{"formula": "ordered Al0.25Ga0.75P0.75Sb0.25", "sg": "No. 156", "xc": "DFT-PBEsol", "remark": "without LO-TO splitting", "ω_max(Γ) [1/cm]": 425}
{"formula": "Ga7PAs5Sb", "sg": "No. 160", "xc": "DFT-r2SCAN", "lowest zone-centre optic mode frequency (negative when imaginary) [1/cm]": 34.00, "average lattice thermal conductivity at 300 K [W m-1 K-1]": 24.55, "basal-plane (⊥ c) lattice thermal conductivity at T = 300 K [W m-1 K-1]": 28.02, "κL along the c axis at 300 K [W m-1 K-1]": 17.59, "isotopically pure lattice thermal conductivity κ_pure at 300 K, averaged over x, y and z [W m-1 K-1]": 25.05}
{"formula": "CsRbTlInO4", "sg": "P2/m", "xc": "DFT (LDA)", "remark": "doubtful: it includes the strain energy of another functional's geometry", "formation energy from the elements [eV atom⁻¹]": -1.6}
{"formula": "Zn2SiO4", "sg": "No. 121", "case": "+0.5% [001] uniaxial strain", "xc": "DFT-r2SCAN", "calculated minimum direct energy gap [eV]": 3.802, "measured": "unstrained Zn2SiO4 (willemite, R-3): band gap 5.4 eV"}
{"formula": "AlBiO3", "sg": "No. 12", "xc": "r2SCAN+D3(BJ)", "calculated band-gap energy [eV]": 2.9}
{"formula": "CaZr2Ru2", "sg": "I4/mmm", "xc": "HISS", "electronic density of states near the Fermi level (within about 0.2 eV) [states/eV per atom]": 0.444}
{"formula": "Ge4As7N", "sg": "No. 146", "case": "cell parameters taken from Si4As7N", "xc": "DFT-r2SCAN", "electronic density of states near the Fermi level (within about 0.4 eV) [states/eV per atom]": 0.228}
{"formula": "CaZn2Ag2", "sg": "I4/mmm", "xc": "PET-OMat-S (machine-learned potential)", "lowest zone-centre optic mode frequency (negative when imaginary) [1/cm]": 62.35}
{"formula": "CuAlS2", "sg": "P-4m2", "xc": "DFT-PBEsol", "average electronic part of the relative permittivity": 6.831, "polarization-averaged long-wavelength refractive index": 2.614, "measured": "CuAlS2 (chalcopyrite, I-42d): refractive index 2.4"}
{"formula": "Ge3Si2", "sg": "I41/amd", "xc": "DFT-PBEsol", "remark": "without LO-TO splitting", "ω_max(Γ) [1/cm]": 466}
{"formula": "MoSi2-type Zr2Pd", "xc": "r2SCAN+SOC", "V/N [A^3/atom]": 20, "measured": "volume 19.87 Å³/atom (diffraction)"}
{"formula": "RbKO", "sg": "No. 216", "xc": "DFT-r2SCAN", "V/N [A^3/atom]": 24}